Relaxed structures from a DFT study of interstitial Ru in MoS2 (P63/mmc)

They can include metastable forms and reference structures, such as a clean host or a free molecule. Learned potentials proposed many of the starting structures, and made any amorphous part.

A periodic cell (Mo18RuS36, charge +2), relaxed in DD-RSH-CAM:
55
Lattice="9.5196 0 0 4.7598 8.2442 0 0 0 12.4361" pbc="T T T"
S 1.511 0.875 1.643
S 4.76 0.909 1.577
S 8.01 0.874 1.637
S 3.163 3.675 1.576
S 6.362 3.677 1.568
S 9.52 3.657 1.618
S 7.922 6.423 1.619
S 11.119 6.424 1.622
S 4.758 6.507 1.639
Mo 3.175 1.837 3.09
Mo 6.34 1.839 3.088
Mo 4.759 4.574 3.088
Mo 7.929 4.58 3.135
Mo 11.104 4.58 3.137
Mo 9.516 7.331 3.137
Mo 9.513 1.848 3.196
Mo 6.354 7.318 3.197
Mo 12.677 7.322 3.197
S 4.764 0.946 4.638
S 3.197 3.659 4.639
S 6.326 3.656 4.637
S 1.622 0.941 4.689
S 7.898 0.941 4.691
S 9.52 3.695 4.692
S 4.759 6.375 4.692
S 7.958 6.402 4.693
S 11.081 6.402 4.696
S 3.197 1.842 7.735
S 6.32 1.842 7.735
S 9.521 1.87 7.737
S 4.758 4.549 7.736
S 6.382 7.304 7.738
S 12.657 7.303 7.74
S 7.953 4.589 7.791
S 11.082 4.586 7.791
S 9.516 7.299 7.791
Mo 1.602 0.923 9.234
Mo 7.925 0.927 9.231
Mo 4.766 6.396 9.233
Mo 4.763 0.913 9.293
Mo 3.175 3.665 9.293
Mo 6.349 3.664 9.294
Mo 9.52 3.67 9.341
Mo 7.939 6.405 9.341
Mo 11.104 6.408 9.34
S 9.519 1.739 10.791
S 3.16 1.82 10.809
S 6.357 1.821 10.81
S 4.759 4.587 10.811
S 6.269 7.368 10.793
S 12.771 7.37 10.785
S 7.917 4.567 10.861
S 11.115 4.569 10.854
S 9.518 7.334 10.853
Ru 14.275 8.241 12.432

A periodic cell (Mo18RuS36, charge +1, net moment 1 μB), relaxed in DD-RSH-CAM with forces of up to 0.18 eV/Å left:
55
Lattice="9.5196 0 0 4.7598 8.2442 0 0 0 12.4361" pbc="T T T"
Ru 3.094 1.854 0.446
S 7.925 0.919 1.641
S 6.349 3.671 1.644
S 9.534 3.657 1.642
S 7.93 6.415 1.645
S 11.11 6.419 1.633
S 1.53 0.858 1.67
S 4.775 0.93 1.658
S 3.212 3.714 1.671
S 4.764 6.407 1.654
Mo 3.156 1.829 3.219
Mo 6.352 1.839 3.177
Mo 9.499 1.817 3.179
Mo 4.774 4.586 3.196
Mo 7.939 4.575 3.164
Mo 11.105 4.591 3.169
Mo 6.335 7.303 3.198
Mo 9.518 7.318 3.168
Mo 12.686 7.327 3.172
S 1.568 0.905 4.727
S 4.77 0.91 4.709
S 7.926 0.91 4.713
S 3.171 3.684 4.721
S 6.372 3.666 4.715
S 9.525 3.666 4.703
S 4.747 6.415 4.726
S 7.953 6.401 4.712
S 11.107 6.418 4.707
S 3.179 1.831 7.71
S 6.367 1.839 7.725
S 9.502 1.84 7.724
S 4.781 4.591 7.721
S 7.935 4.58 7.747
S 11.088 4.591 7.722
S 6.345 7.306 7.721
S 9.523 7.306 7.724
S 12.691 7.326 7.743
Mo 1.571 0.906 9.228
Mo 4.792 0.903 9.236
Mo 3.179 3.698 9.227
Mo 7.939 0.922 9.273
Mo 6.35 3.665 9.273
Mo 9.528 3.665 9.273
Mo 4.769 6.413 9.268
Mo 7.938 6.419 9.272
Mo 11.106 6.411 9.271
S 3.178 1.835 10.675
S 6.342 1.821 10.797
S 9.531 1.821 10.796
S 4.748 4.578 10.793
S 7.934 4.58 10.806
S 11.117 4.576 10.798
S 6.342 7.339 10.793
S 9.525 7.333 10.8
S 12.693 7.325 10.805

A periodic cell (Mo18RuS36), relaxed in DD-RSH-CAM:
55
Lattice="9.5196 0 0 4.7598 8.2442 0 0 0 12.4361" pbc="T T T"
Ru 3.156 1.828 0.47
S 1.543 0.895 1.631
S 4.79 0.91 1.633
S 7.935 0.921 1.639
S 3.181 3.7 1.632
S 6.336 3.66 1.637
S 9.532 3.663 1.643
S 4.762 6.413 1.637
S 7.936 6.424 1.642
S 11.115 6.417 1.632
Mo 3.164 1.823 3.216
Mo 6.351 1.821 3.169
Mo 9.502 1.821 3.178
Mo 4.752 4.588 3.169
Mo 7.927 4.575 3.156
Mo 11.105 4.591 3.175
Mo 6.328 7.317 3.175
Mo 9.529 7.318 3.172
Mo 12.692 7.326 3.169
S 1.569 0.906 4.712
S 4.774 0.906 4.707
S 7.928 0.909 4.711
S 3.172 3.679 4.708
S 6.353 3.668 4.696
S 9.514 3.673 4.698
S 4.752 6.412 4.711
S 7.938 6.406 4.695
S 11.118 6.419 4.709
S 3.174 1.832 7.721
S 6.365 1.844 7.729
S 9.505 1.842 7.732
S 4.779 4.588 7.731
S 11.088 4.588 7.731
S 6.345 7.309 7.731
S 9.52 7.306 7.728
S 12.693 7.327 7.747
S 7.935 4.58 7.755
Mo 1.573 0.908 9.244
Mo 4.785 0.906 9.239
Mo 3.177 3.691 9.243
Mo 7.937 0.925 9.276
Mo 6.349 3.666 9.282
Mo 9.527 3.665 9.282
Mo 4.769 6.411 9.276
Mo 7.936 6.421 9.281
Mo 11.104 6.411 9.272
S 3.18 1.831 10.725
S 6.336 1.819 10.804
S 9.528 1.819 10.805
S 4.746 4.577 10.805
S 7.934 4.581 10.816
S 11.119 4.579 10.805
S 6.34 7.34 10.805
S 9.525 7.338 10.803
S 12.691 7.326 10.808

A periodic cell (Mo18RuS36, charge -1, net moment 1 μB), relaxed in DD-RSH-CAM:
55
Lattice="9.5196 0 0 4.7598 8.2442 0 0 0 12.4361" pbc="T T T"
Ru 3.156 1.823 0.487
S 1.517 0.881 1.605
S 4.814 0.899 1.612
S 7.934 0.922 1.65
S 3.183 3.722 1.611
S 6.34 3.662 1.649
S 4.762 6.412 1.648
S 11.114 6.415 1.647
S 9.529 3.664 1.651
S 7.936 6.421 1.65
Mo 3.166 1.825 3.2
Mo 6.352 1.829 3.187
Mo 9.502 1.828 3.194
Mo 4.758 4.586 3.187
Mo 7.929 4.577 3.173
Mo 11.1 4.587 3.191
Mo 6.335 7.314 3.191
Mo 9.523 7.316 3.189
Mo 12.692 7.326 3.179
S 1.585 0.915 4.71
S 4.758 0.915 4.707
S 7.929 0.909 4.726
S 3.171 3.661 4.708
S 6.354 3.669 4.713
S 9.513 3.671 4.714
S 4.752 6.413 4.724
S 7.935 6.407 4.711
S 11.116 6.418 4.721
S 3.174 1.833 7.71
S 6.365 1.844 7.72
S 9.504 1.842 7.723
S 4.78 4.587 7.723
S 7.936 4.58 7.746
S 11.088 4.587 7.722
S 6.346 7.309 7.721
S 9.52 7.307 7.72
S 12.694 7.328 7.739
Mo 1.575 0.909 9.231
Mo 4.781 0.908 9.228
Mo 3.176 3.687 9.232
Mo 7.936 0.924 9.269
Mo 6.349 3.665 9.272
Mo 9.527 3.664 9.274
Mo 4.768 6.412 9.268
Mo 7.936 6.42 9.272
Mo 11.105 6.412 9.264
S 3.175 1.83 10.74
S 6.33 1.821 10.796
S 9.534 1.818 10.798
S 4.746 4.573 10.797
S 7.934 4.581 10.81
S 11.121 4.576 10.796
S 6.343 7.345 10.797
S 9.524 7.343 10.794
S 12.692 7.327 10.802

A periodic cell (Mo18RuS36, charge -2), relaxed in DD-RSH-CAM with forces of up to 0.13 eV/Å left:
55
Lattice="9.5196 0 0 4.7598 8.2442 0 0 0 12.4361" pbc="T T T"
Ru 3.16 1.818 0.517
S 1.485 0.863 1.569
S 4.849 0.883 1.573
S 3.186 3.753 1.571
S 7.93 0.925 1.656
S 6.346 3.666 1.652
S 9.523 3.665 1.651
S 4.76 6.408 1.654
S 7.934 6.416 1.651
S 11.113 6.415 1.656
Mo 3.164 1.824 3.154
Mo 6.354 1.841 3.2
Mo 9.499 1.837 3.2
Mo 4.769 4.582 3.197
Mo 7.932 4.58 3.183
Mo 11.096 4.581 3.192
Mo 6.34 7.307 3.197
Mo 9.516 7.314 3.192
Mo 12.691 7.326 3.183
S 1.604 0.926 4.695
S 4.736 0.927 4.694
S 7.929 0.909 4.734
S 3.171 3.637 4.695
S 6.356 3.672 4.726
S 9.515 3.669 4.721
S 4.753 6.414 4.731
S 7.934 6.41 4.719
S 11.112 6.416 4.723
S 3.174 1.834 7.709
S 6.362 1.844 7.721
S 9.504 1.841 7.72
S 4.778 4.586 7.724
S 7.937 4.58 7.745
S 11.091 4.586 7.724
S 6.346 7.309 7.718
S 9.52 7.311 7.721
S 12.694 7.328 7.739
Mo 1.579 0.91 9.228
Mo 4.773 0.912 9.232
Mo 3.176 3.679 9.236
Mo 7.936 0.923 9.269
Mo 6.351 3.665 9.271
Mo 9.529 3.662 9.273
Mo 4.769 6.413 9.268
Mo 7.936 6.421 9.27
Mo 11.106 6.413 9.264
S 3.166 1.828 10.783
S 6.328 1.823 10.798
S 9.539 1.817 10.799
S 4.747 4.571 10.797
S 7.936 4.581 10.809
S 11.122 4.574 10.798
S 6.347 7.349 10.799
S 9.522 7.345 10.796
S 12.693 7.328 10.803

A periodic cell (Mo18RuS36, charge +2, net moment 2 μB), relaxed in DD-RSH-CAM with forces of up to 0.16 eV/Å left:
55
Lattice="9.5196 0 0 4.7598 8.2442 0 0 0 12.4361" pbc="T T T"
Ru 3.169 1.833 0.428
S 7.933 0.922 1.65
S 6.348 3.666 1.646
S 9.523 3.666 1.647
S 4.765 6.41 1.648
S 7.936 6.415 1.647
S 11.106 6.413 1.643
S 1.54 0.891 1.69
S 4.802 0.897 1.691
S 3.176 3.713 1.692
Mo 3.165 1.825 3.219
Mo 6.355 1.836 3.184
Mo 9.5 1.835 3.186
Mo 4.77 4.584 3.184
Mo 7.929 4.577 3.167
Mo 11.088 4.588 3.186
Mo 6.34 7.308 3.186
Mo 9.519 7.308 3.185
Mo 12.688 7.324 3.174
S 1.571 0.907 4.728
S 4.771 0.908 4.726
S 7.929 0.908 4.718
S 3.173 3.68 4.724
S 6.358 3.671 4.717
S 9.511 3.672 4.718
S 4.752 6.413 4.718
S 7.934 6.404 4.718
S 11.112 6.417 4.719
S 3.174 1.832 7.703
S 6.369 1.84 7.719
S 9.5 1.838 7.72
S 4.779 4.593 7.719
S 7.934 4.58 7.742
S 11.089 4.593 7.718
S 6.341 7.305 7.719
S 9.524 7.303 7.717
S 12.691 7.325 7.74
Mo 1.563 0.903 9.224
Mo 4.796 0.9 9.222
Mo 3.177 3.704 9.224
Mo 7.937 0.922 9.268
Mo 6.35 3.667 9.269
Mo 9.527 3.666 9.268
Mo 4.767 6.413 9.268
Mo 7.937 6.421 9.268
Mo 11.107 6.412 9.269
S 3.176 1.831 10.633
S 6.341 1.822 10.79
S 9.523 1.823 10.79
S 4.751 4.58 10.791
S 7.934 4.581 10.8
S 11.113 4.58 10.795
S 6.34 7.334 10.79
S 9.523 7.334 10.793
S 12.691 7.326 10.802

A periodic cell (Mo18RuS36, net moment 2 μB), relaxed in DD-RSH-CAM with forces of up to 0.14 eV/Å left:
55
Lattice="9.5196 0 0 4.7598 8.2442 0 0 0 12.4361" pbc="T T T"
Ru 3.074 1.83 0.457
S 1.481 0.835 1.644
S 4.792 0.927 1.644
S 11.112 6.42 1.647
S 7.924 0.922 1.657
S 3.215 3.722 1.656
S 6.356 3.675 1.66
S 9.532 3.657 1.655
S 4.764 6.406 1.666
S 7.93 6.417 1.659
Mo 3.157 1.831 3.208
Mo 6.352 1.845 3.195
Mo 9.5 1.82 3.199
Mo 4.779 4.585 3.211
Mo 7.944 4.578 3.183
Mo 11.108 4.587 3.182
Mo 6.336 7.303 3.216
Mo 9.518 7.32 3.184
Mo 12.688 7.326 3.186
S 1.585 0.914 4.728
S 4.757 0.919 4.712
S 7.926 0.91 4.731
S 3.174 3.667 4.721
S 6.374 3.67 4.731
S 9.53 3.668 4.718
S 4.749 6.414 4.741
S 7.953 6.407 4.725
S 11.108 6.416 4.718
S 3.179 1.833 7.695
S 6.369 1.84 7.713
S 9.503 1.839 7.716
S 4.781 4.592 7.711
S 7.935 4.58 7.738
S 11.086 4.59 7.713
S 6.345 7.308 7.713
S 9.521 7.306 7.713
S 12.691 7.326 7.736
Mo 1.578 0.909 9.217
Mo 4.789 0.906 9.219
Mo 3.18 3.693 9.214
Mo 7.938 0.922 9.264
Mo 6.349 3.665 9.263
Mo 9.527 3.664 9.263
Mo 4.769 6.413 9.261
Mo 7.936 6.42 9.262
Mo 11.104 6.411 9.26
S 3.19 1.839 10.686
S 6.336 1.821 10.786
S 9.537 1.819 10.788
S 4.746 4.574 10.784
S 7.932 4.579 10.798
S 11.12 4.573 10.787
S 6.346 7.346 10.786
S 9.523 7.338 10.787
S 12.691 7.324 10.795

A periodic cell (Mo18RuS36, charge +1, net moment 3 μB), relaxed in DD-RSH-CAM with forces of up to 0.23 eV/Å left:
55
Lattice="9.5196 0 0 4.7598 8.2442 0 0 0 12.4361" pbc="T T T"
Ru 3.165 1.826 0.426
S 1.518 0.88 1.691
S 4.82 0.889 1.694
S 7.932 0.924 1.67
S 3.178 3.728 1.694
S 6.351 3.668 1.668
S 9.52 3.667 1.667
S 4.764 6.409 1.669
S 7.935 6.414 1.667
S 11.105 6.412 1.666
Mo 3.165 1.825 3.226
Mo 6.356 1.842 3.212
Mo 9.499 1.84 3.212
Mo 4.773 4.582 3.211
Mo 7.932 4.58 3.194
Mo 11.088 4.586 3.21
Mo 6.343 7.306 3.212
Mo 9.517 7.308 3.21
Mo 12.688 7.324 3.195
S 1.581 0.913 4.74
S 4.761 0.915 4.738
S 7.93 0.908 4.741
S 3.173 3.666 4.737
S 6.36 3.673 4.742
S 9.512 3.67 4.742
S 4.752 6.413 4.74
S 7.934 6.406 4.741
S 11.111 6.415 4.739
S 3.174 1.832 7.678
S 6.371 1.841 7.7
S 9.496 1.839 7.7
S 4.781 4.595 7.7
S 7.935 4.581 7.726
S 11.087 4.595 7.699
S 6.34 7.304 7.699
S 9.524 7.303 7.698
S 12.692 7.326 7.727
Mo 1.564 0.903 9.196
Mo 4.793 0.902 9.196
Mo 3.177 3.701 9.197
Mo 9.528 3.665 9.249
Mo 7.937 6.421 9.248
Mo 7.937 0.922 9.252
Mo 6.349 3.666 9.25
Mo 4.767 6.413 9.252
Mo 11.105 6.412 9.251
S 3.173 1.832 10.618
S 6.335 1.822 10.772
S 9.531 1.822 10.772
S 4.747 4.574 10.773
S 7.935 4.581 10.783
S 11.118 4.574 10.774
S 6.344 7.341 10.772
S 9.521 7.34 10.774
S 12.691 7.326 10.786

A periodic cell (Mo18RuS36, charge +1, atomic moments summing to 0.9 μB), relaxed in r2SCAN+rVV10:
55
Lattice="9.5196 0 0 4.7598 8.2442 0 0 0 12.4361" pbc="T T T"
Ru 12.758 7.377 0.451
S 1.571 0.911 1.618
S 4.768 0.928 1.622
S 7.905 0.992 1.65
S 3.184 3.664 1.622
S 6.35 3.667 1.624
S 9.53 3.674 1.614
S 4.798 6.352 1.647
S 7.944 6.418 1.615
S 11.105 6.407 1.628
Mo 3.157 1.818 3.16
Mo 6.324 1.846 3.201
Mo 9.508 1.846 3.169
Mo 4.759 4.547 3.199
Mo 7.937 4.58 3.166
Mo 11.107 4.564 3.172
Mo 6.35 7.311 3.164
Mo 9.512 7.331 3.169
Mo 12.695 7.326 3.23
S 1.584 0.913 4.717
S 4.737 0.913 4.732
S 7.934 0.938 4.743
S 3.161 3.645 4.733
S 6.365 3.677 4.745
S 9.518 3.672 4.727
S 4.778 6.402 4.742
S 7.936 6.41 4.723
S 11.093 6.405 4.73
S 3.172 1.832 7.73
S 6.324 1.841 7.703
S 9.538 1.84 7.706
S 4.759 4.553 7.702
S 7.932 4.579 7.725
S 11.099 4.557 7.708
S 6.365 7.338 7.706
S 9.5 7.334 7.709
S 12.687 7.324 7.689
Mo 7.932 0.95 9.226
Mo 4.786 6.395 9.224
Mo 11.084 6.399 9.237
Mo 1.589 0.919 9.278
Mo 4.763 0.919 9.277
Mo 3.175 3.673 9.277
Mo 6.346 3.665 9.269
Mo 9.524 3.663 9.275
Mo 7.934 6.42 9.276
S 12.691 7.324 10.687
S 3.171 1.832 10.832
S 6.355 1.83 10.818
S 9.502 1.824 10.82
S 4.763 4.587 10.817
S 7.928 4.576 10.83
S 11.095 4.584 10.821
S 6.331 7.316 10.819
S 9.52 7.317 10.82
